Simulation summary

## 4H-SiC (space group P63mc), -0.5% biaxial strain in the (11-20) plane
GFN1-xTB (tight binding) results
average volume per atom: 11.2 Å³ per atom
measured: unstrained SiC (R3m): volume = 10.35 Å³/atom (diffraction)

## CaSrGe₂ (space group Amm2, no. 38)
DFT-PBEsol results
calculated band gap: 0.00 eV

## Cu2Ga2Te3S (space group C2)
DFT-r2SCAN results
average volume per atom: 24.9 Å³ per atom

## L21 AlCo₂Ta, uniaxially strained by -2.25% along [110]
DFT-HSE06 results
D(E) averaged from about 0.2 eV below to about 0.2 eV above EF: 0.144 states/eV per atom
spin polarisation of the electronic states near the Fermi level: 92.20 %
maximum local spin moment: 1.365 μ_B
strain energy: 7.091 meV/atom
uniaxial stress σ (positive in tension): -7.646 GPa
measured: unstrained AlCo2Ta (Fm-3m): ordered moment = 0.75 μB (for Co)

## AgNi₄Zr (space group F4̄3m, no. 216), (001) in-plane biaxial strain of +2.4%, no out-of-plane cell relaxation
DFT-PBEsol results
basal-plane resistivity due to electron-phonon scattering at 300 K: 15.41 micro-ohm cm
ρph(300 K) along c: 14.77 micro-ohm cm
electron-phonon mass enhancement parameter λ: 0.146
electronic mean free path at T = 300 K: 8.712 nm

## TiBa₂OS₃ (space group Immm, no. 71)
DFT-PBEsol results
remark: doubtful: two programs disagree under PBEsol; without LO-TO splitting
highest phonon wavenumber at q = 0 (without LO–TO splitting): 336 1/cm

## B₂PAs (space group P4̄m2, no. 115), at 12 gigapascals
DFT-PBEsol results
frequency of the lowest Γ-point optical mode (negative values denote imaginary frequencies): 241.5 1/cm
mean phonon thermal conductivity κph at a temperature of 300 K: 544.7 W/(m K)
κL perpendicular to c at 300 K: 592.9 W/(m K)
κph ∥ c at 300 K: 448.3 W/(m K)
average lattice thermal conductivity of the isotopically pure crystal at 300 K: 603.0 W/(m K)

## magnesium thiogallate (MgGa₂S₄) (space group P4̄2m, no. 111)
SOGGA results
remark: without LO-TO splitting
highest phonon wavenumber at q = 0 (without LO–TO splitting): 361 1/cm

## SnGa₂Rh₂ (space group P3̄m1, no. 164)
DFT-r2SCAN results
mass density: 9.112 g/cc
nearest-neighbor distance averaged over all atoms: 2.506 angstrom
unit-cell parameter a: 4.362 angstrom
c: 5.132 angstrom
avg. NN distance at the Ga site (11 neighbors): 2.853 angstrom

## GeSi₃ (space group P2/m, no. 10)
PET-OMat-S (machine-learned potential) results
frequency of the lowest Γ-point optical mode (negative values denote imaginary frequencies): 77.52 1/cm

## VMn₂CrTa₂ (space group C2/m, no. 12)
r²SCAN+rVV10 results
remark: doubtful
total magnetic moment per atom: 0.40 μB per atom

## TiZrCSe (space group R3m, no. 160)
AM05 results
E_form: -1.19 eV atom⁻¹

## AlZnCuSc (space group F4̄3m, no. 216)
DFT-HSE06 results
calculated band gap: 0.00 eV

## CdPt₃ (space group P4/mmm, no. 123)
SevenNet-l3i5 (machine-learned potential) results
bulk modulus K: 195 GPa

## LiRb₅O₆ (space group Imm2, no. 44)
DFT-HSE06 results
E_form: -1.05 eV atom⁻¹

## Sr2Ni2In3Sn3 (space group C2)
DFT-r2SCAN results
mean nearest-neighbour distance of Sn: 2.517 angstrom
mean nearest-neighbour distance of In: 2.557 angstrom